| compound | space group | system | functional | remark | result | experimental value |
|---|---|---|---|---|---|---|
| Al$_3$AgAs$_2$Se$_2$ | P$\bar{4}$m2, no. 115 | - | DFT-PBEsol | without LO-TO splitting | top optical phonon 392 cm-1 | - |
| chalcostibite CuSbS2 | Pnma | -1% uniaxial strain along [001] | DFT-r2SCAN | - | lattice constant a 6.092 Å; lattice constant b 3.804 Å; lattice constant c 14.41 Å; density 4.960 g/cm³; mean distance to the nearest neighbour 2.328 Å; shortest distance from Sb to its first shell of neighbours 2.442 Å | CuSbS2 (orthorhombic chalcostibite, Pnma): a = 6.021, b = 3.802, c = 14.501 Å (powder XRD, on the paper's own axes); unstrained CuSbS2 (chalcostibite, Pnma): density 4.95 g/cm³ (natural mineral) |
| L12 Pt3In | Pm-3m | - | DFT-HSE06 | - | density of states within about 0.2 eV of the Fermi level 0.578 states/eV per atom; mean Fermi velocity 4.975 10⁵ m/s | - |
| AgGaY$_2$ | Fm$\bar{3}$m, no. 225 | - | DFT-PBEsol | - | phonon-limited resistivity at 300 K 64.1 μΩ cm | - |
| Mg$_2$Ca$_2$SiGe$_5$ | Pm, no. 6 | - | DFT-r2SCAN | - | density of states within about 0.4 eV of the Fermi level 0.191 states/eV per atom; highest zone-centre vibration of the computed cell 351.8 cm⁻¹; energy of mixing from CaMgSi3 and CaMgGe3 in the Pmn21 structure -17.82 meV/atom | - |
| AuCuS | Cmcm | - | DFT-HSE06 | - | calculated smallest direct gap 1.425 eV | - |
| Sn$_2$Hg$_3$Se$_4$Te | R3m, no. 160 | - | HSE03 | doubtful | density of states within about 0.2 eV of the Fermi level 0.303 states/eV per atom | - |
| AlInZnTe$_4$ | I$\bar{4}$, no. 82 | - | DFT-PBEsol | without LO-TO splitting | top optical phonon 310 cm-1 | - |